DFT results

| compound | symmetry | case | method | remark | result | lab value |
|---|---|---|---|---|---|---|
| CoAuIn3 | P3m1, no. 156 | at a pressure of 6 GPa | DFT-r2SCAN | - | intrinsic resistivity at 300 K 9.0 micro-ohm cm | - |
| CaAgRhH6 | F-43m, no. 216 | +0.75% uniaxial strain parallel to [001] | vdW-DF2 | - | mean atomic volume 10.5 Å³ per atom | - |
| NiIn2 | Fm-3m, no. 225 | - | OFR2 | - | mean atomic volume 19.2 Å³ per atom | - |
| RaSrMgMoO6 | F-43m, no. 216 | - | r²SCAN+D3(BJ) | doubtful | hole effective mass (harmonic mean over directions) 1.677 m_e | - |
| Hg2SiS4 | I-4, no. 82 | - | DFT-r2SCAN | - | mean electronic dielectric constant ε_∞ 6.757; n_∞ (orientational average) 2.599 | - |
| BaSrPdSi | R3m, no. 160 | - | r²SCAN+SOC | - | mean atomic volume 35.7 Å³ per atom | - |
| Y2VCu3 | R-3m, no. 166 | - | PET-OMat-S (machine-learned potential) | without LO-TO splitting | highest-frequency Γ mode without LO–TO splitting 216 cm^-1 | - |
| Ca2CdSbBi | Cmc21 | - | PET-OMAD-S+D3(BJ) (machine-learned potential) | - | Hill-averaged shear modulus G_H 24.98 GPa; VRH-averaged elastic modulus E 62.39 GPa; Poisson's ratio (Hill) 0.249; polycrystalline P-wave velocity 3.430 km/s; v_t (polycrystal) 1.984 km/s; Θ_D (elastic) 217.5 K | - |
| In6WO12 | R-3, no. 148 | +3% biaxial strain parallel to (0001), zero out-of-plane strain | B3LYP | - | calculated E_g 3.45 eV | - |
| AgNaCu2Se2 | P-3m1, no. 164 | - | WC | - | average DOS within approximately ±0.2 eV of the Fermi level 0.046 states/eV per atom | - |
| MgSbSe2I | C2/m, no. 12 | -0.8% uniaxial strain parallel to [100] | DFT-PBEsol | - | mean atomic volume 26.8 Å³ per atom | - |
| scheelite-type BaMoO4 | I41/a | +0.75% biaxial strain in the (001) plane | PET-OMat-S (machine-learned potential) | - | mean atomic volume 17.5 Å³ per atom | unstrained BaMoO4 (I41/a): volume 16.67 Å³/atom (298 K, diffraction) |
| YRhCuSi2 | I-4m2, no. 119 | lattice parameters set to YAuCuSi2 values | DFT-PBEsol | - | ρλ along the c-axis 7.909 10⁻¹⁶ Ω m² | - |
| Ca2ZrTiN4 | P2/m, no. 10 | at a pressure of 4 GPa | DFT-HSE06 | - | calculated minimum direct band gap 1.025 eV | - |
| BaLaZn2Sn2 | P-3m1, no. 164 | lattice parameters set to BaSrZn2Sn2 values | DFT-PBEsol | - | calculated E_g 0.00 eV | - |
| Ga2AsPSe6Te2 | P1, no. 1 | - | r²SCAN50 | - | calculated E_g 3.11 eV | - |
| hcp Ru | P63/mmc, no. 194 | - | DFT-r2SCAN | - | bulk modulus B_0 341 GPa | bulk modulus 310.6 GPa (single crystal, 298 K, Reuss value from single-crystal elastic constants) |
| MgGeZn2O4 | Pmm2 | - | r²SCAN+rVV10 | - | lowest q = 0 optical phonon frequency ν_opt (minus sign if imaginary) 84.81 cm^-1 | - |
| LiCuS | P-6m2, no. 187 | - | SG4 | - | c44 2.77 GPa; Poisson's ratio (Hill) 0.406 | - |
| ThOsH6 | R-3m, no. 166 | - | DFT-HSE06 | - | calculated E_g 3.21 eV | - |
| Ca2Cu3Si | R-3m, no. 166 | lattice parameters set to Ca2Ir3Si values | DFT-PBEsol | - | phonon-induced electrical resistivity parallel to the basal plane at 300 K 20.77 micro-ohm cm; 300 K lattice-scattering resistivity along c 13.47 micro-ohm cm; λ_ep 0.346; conduction-electron mean free path at 300 K 8.601 nm | - |
| HfTiV4Mn6 | I4/mmm, no. 139 | - | DFT-r2SCAN | doubtful | ΔH_f -0.19 eV/atom | - |
| Al2B2P3As | P3m1, no. 156 | - | DFT-PBEsol | - | calculated E_g 0.00 eV | - |
| Hg3ZnSe2Te2 | R3m, no. 160 | - | DFT-r2SCAN | - | crystal density 7.293 g/cm3; average nearest-neighbor distance 2.666 angstrom; unit-cell parameter a 4.428 angstrom; unit cell dimension c 43.45 angstrom; avg. NN distance at the Hg site (4 neighbors) 2.729 angstrom | - |